Simulation summary

- schreibersite (triiron phosphide): DFT-PBEsol DOS within ~0.4 eV of E_F 0.963 states/eV per atom, spin polarisation of the electronic states near the Fermi level -21.22 %, largest single-site spin moment (m_max) 2.050 Bohr magnetons; vs measured: ordered moment 1.83 μB (for Fe, neutron diffraction)
- NiCoSi₄ in R3̄m, rhombohedral: DFT (LDA) DOS within ~0.4 eV of E_F 0.210 states/eV per atom
- Fe2Co2PdPtNi2 in R3m: DFT-PBE DOS within ~0.4 eV of E_F 1.241 states/eV per atom, spin polarisation of the electronic states near the Fermi level -66.00 %, largest single-site spin moment (m_max) 2.811 Bohr magnetons
- Rh₃Se₈ in R3̄, rhombohedral: DFT-PBEsol DOS within ~0.4 eV of E_F 0.286 states/eV per atom
- nickeline (nickel arsenide), (112̄0) facet, thickness t = 5.5 Å: revPBE+SOC DOS within ~0.4 eV of E_F 0.664 states/eV per atom
- tricobalt tetrasulfide in I4₁/amd, tetragonal, Al(Co) center (6-fold site), 1/12 substitution: DFT-PBEsol (remark: doubtful) DOS within ~0.4 eV of E_F 0.650 states/eV per atom
- A15 Nb3Al in Pm-3n, Zr substituting for Nb, 4.17% Zr: DFT-PBE (remark: doubtful: the average over energy may be far from the value at the Fermi level itself, and can even change the other way) DOS within ~0.4 eV of E_F 1.257 states/eV per atom
- PtNi₃Si₄ in R3, rhombohedral, Al(Si) center (next to 6 Ni, 1 Pt and 6 Si), 25% Al-doped: DFT-PBE DOS within ~0.4 eV of E_F 0.311 states/eV per atom
- NiFe in P4mm, tetragonal: DFT-PBE DOS within ~0.4 eV of E_F 0.891 states/eV per atom, spin polarisation of the electronic states near the Fermi level -41.25 %, largest single-site spin moment (m_max) 2.650 Bohr magnetons; vs measured: NiFe (alloy, Fm-3m): ordered moment 2.6 μB (for Fe, neutron diffuse scattering)
- ordered Ga₀.₁₂₅Al₀.₈₇₅As in C2/m, monoclinic, neutral Alᵢ center, supercell of 32 atoms: DFT-PBEsol DOS within ~0.4 eV of E_F 0.209 states/eV per atom
- HfW3Al2C2 in P3m1, neutral W-on-Hf antisite, 32-atom cell: DFT (LDA) DOS within ~0.4 eV of E_F 0.456 states/eV per atom
- Li4Rh2HgSi in R3m, In substituting for Si, 1 in 4: DFT-PBEsol DOS within ~0.4 eV of E_F 0.365 states/eV per atom
- Si2CGe in P3m1, neutral C-on-Ge antisite (site 1 of 2), 32-atom cell: MS2 DOS within ~0.4 eV of E_F 0.172 states/eV per atom
- pyrite-type palladium diselenide: AM05 DOS within ~0.4 eV of E_F 0.567 states/eV per atom
- TaWS₂Se₂ in P3m1, trigonal, Cl(S) center (next to 3 Ta), 1/8 substitution: PBE+D3(BJ) DOS within ~0.4 eV of E_F 0.259 states/eV per atom
- SbNbS₄ in P6̄m2, hexagonal, P(S) center (next to 3 Sb), 1/16 substitution: r²SCAN+D3(BJ)-ATM+SOC DOS within ~0.4 eV of E_F 0.492 states/eV per atom
- Au₃Cu₅Sn₈ in P2/m, monoclinic: r²SCAN+rVV10 DOS within ~0.4 eV of E_F 0.329 states/eV per atom
- Cu3AsSe4 in I-42m: DFT-PBEsol DOS within ~0.4 eV of E_F 0.477 states/eV per atom
- ordered PtGe₀.₂₅Si₀.₇₅ in Pm, monoclinic, Ag(Pt) center (site 3 of 4), 1/16 substitution: r²SCAN+rVV10 DOS within ~0.4 eV of E_F 0.252 states/eV per atom
- AuCu3-type LuPd₃: DFT (LDA) (remark: doubtful) DOS within ~0.4 eV of E_F 0.529 states/eV per atom
- TaNb3N4 in P-6m2, neutral H interstitial, 24-atom cell: DFT (r2SCAN) DOS within ~0.4 eV of E_F 0.086 states/eV per atom
- TaNBr in P3m1, trigonal: SCAN DOS within ~0.4 eV of E_F 0.402 states/eV per atom
- TiMoAl₁₀ in R3̄, rhombohedral: DFT-PBE DOS within ~0.4 eV of E_F 0.397 states/eV per atom
- Ti₃Nb₃Al₂C₄ in P3m1, trigonal, Sc(Ti) center (site 2 of 3), 16.7% Sc-doped: DFT-PBEsol DOS within ~0.4 eV of E_F 0.324 states/eV per atom